First-principles data

formula, symmetry, case, functional, remark, result, observed
Li3Co2AuO6, C2/m, on the lattice of Li3Co2CuO6, PBEsol, -, mean distance to the nearest neighbour 1.904 Å; mean distance from the Au site to its 6 nearest neighbours 2.158 Å, -
ordered NaMnAs0.5Sb0.5, P4mm, under biaxial strain of -1.5% in the (001) plane, LDA, -, magnetic moment 0.00 μB per atom, -
PbSnSSe, P3m1, -, rev-vdW-DF2, -, density 5.397 g/cm³; mean distance to the nearest neighbour 2.805 Å; lattice constant a 5.034 Å; lattice constant c 6.127 Å; mean distance from the Sn site to its 4 nearest neighbours 2.859 Å, -
Cd5MgS6, P3m1, -, PET-OMat-S (machine-learned potential), -, formation energy -0.78 eV per atom, -
Ti6AlBSb, P-6, -, PET-OMat-S (machine-learned potential), without LO-TO splitting, highest zone-center phonon 548 cm⁻¹, -
B19 IrMo, -, +1% uniaxial deformation along [010], PBEsol, -, "density of states within about 0.2 eV of the Fermi level 0.676 states/eV per atom; mean Fermi velocity 5.696 10⁵ m/s; energy relative to the unstrained cell 2.607 meV/atom; uniaxial stress, positive in tension 5.581 GPa", -
W5Ta, Cmmm, -, EAM (force field), -, bulk modulus 287 GPa, -
tin(II) bromide, Pnma, -, GLLB-SC, -, theoretical smallest direct gap 3.905 eV, "band gap 3.4 eV (powder, 300 K, diffuse reflectance)"
Y2La2Si3, P-6m2, at 4.5 GPa, PBE, -, volume 29.1 Å³ per atom, -
MgZnSi2Sb4, I-4, -, PBEsol, -, density 4.591 g/cm³; mean distance to the nearest neighbour 2.619 Å; lattice constant a 6.188 Å; lattice constant c 11.95 Å; mean distance from the Si site to its 4 nearest neighbours 2.595 Å, -
Ga3Al3N3As2P, P31m, -, PET-OMat-S (machine-learned potential), -, shear modulus (Hill average) 45.82 GPa; Young's modulus (Hill average) 117.4 GPa; elastic constant C11 138.7 GPa; elastic constant C12 54.17 GPa; elastic constant C13 53.18 GPa; elastic constant C33 220.4 GPa, -
RbCs2I3, I4/mmm, -1.5% uniaxial deformation along [001], PBE, without LO-TO splitting, highest zone-center phonon 71 cm⁻¹, -
ordered MgGa0.5Al1.5O4, Cm, +1.5% uniaxial deformation along [010], MACE-MPA-0 (machine-learned potential), -, volume 10.4 Å³ per atom, -
germanium selenide, -, "free-standing 2D crystal, in-plane strain: +0.5%, biaxial", PBE+D3, doubtful, electron affinity 2.93 eV, -
PbGeAs2, R3m, -, r2SCAN+D3(BJ), -, density 5.899 g/cm³; mean distance to the nearest neighbour 2.504 Å; lattice constant a 3.964 Å; lattice constant c 26.66 Å; mean distance from the Ge site to its 4 nearest neighbours 2.488 Å, -
Y2GeSiO7, Cm, -, SevenNet-0 (machine-learned potential), -, bulk modulus 129 GPa, -
Bi2MnAlO6, P4/mmm, at 8 GPa, PBEsol+U, doubtful, magnetic moment 0.39 μB per atom, -
Mn5Lu, P6/mmm, keeping the LuNi5 lattice, LDA (VWN), -, magnetic moment 0.00 μB per atom, -
SrCaTi2O6, I-42m, -, WC, doubtful, electron effective mass 0.81 electron masses, -
ordered Ta0.5Nb0.5O2, Pmmm, +2.4% uniaxial deformation along [010], vdW-DF-C09, -, density of states within about 0.4 eV of the Fermi level 0.390 states/eV per atom, -
Sn2GeMgO4, -, "free-standing 2D crystal, +1.6% uniaxial strain along the shortest lattice vector, other dimensions fixed", PET-OMAD-S (machine-learned potential), -, "energy relative to the unstrained cell 1.565 meV/atom; uniaxial stress, positive in tension 0.871 N/m", -
cubic lanthanum aluminate, Pm-3m, keeping the YAlO3 lattice, PBEsol, -, theoretical smallest direct gap 3.557 eV, "unstrained LaAlO3 (R-3c): band gap 5.6 eV (single crystal, optical measurement)"
lithium gallate, Pna21, -, mBJ, -, theoretical band gap 5.72 eV, band gap 5.6 eV (orthorhombic)
ordered Ta0.5Nb0.5Bi, C2, -, PBE, -, mean distance from the Bi site to its 6 nearest neighbours 2.892 Å, -
ordered Zr0.25Ti1.75N, Amm2, -3% uniaxial deformation along [001], PBE, -, "density of states within about 0.4 eV of the Fermi level 0.530 states/eV per atom; energy relative to the unstrained cell 13.60 meV/atom; uniaxial stress, positive in tension -11.53 GPa", -
Mn2OF5, Pc, -, r2SCAN, -, magnetic moment 0.88 μB per atom, -
ordered ZnS0.25Se0.5Te0.25, Pmm2, -, PBE0@PBE, -, theoretical smallest direct gap 2.783 eV, -
AuSr2N, Cmcm, -, PBEsol, -, formation energy -0.66 eV per atom, -
aluminum bromide, -, free-standing 2D crystal, PBEsol, -, electron affinity 2.96 eV, -
Cs2FCl, R-3m, -, r2SCAN, -, electron effective mass 0.42 electron masses, -
Hg3SSe2, I-4m2, -, SevenNet-0 (machine-learned potential), -, lowest optical phonon at the zone centre (negative if imaginary) 12.72 cm⁻¹, -
bixbyite alumina, -, -, PET-OMat-S (machine-learned potential), -, volume 9.0 Å³ per atom, Al2O3 (R-3c): volume 8.49 Å³/atom (diffraction)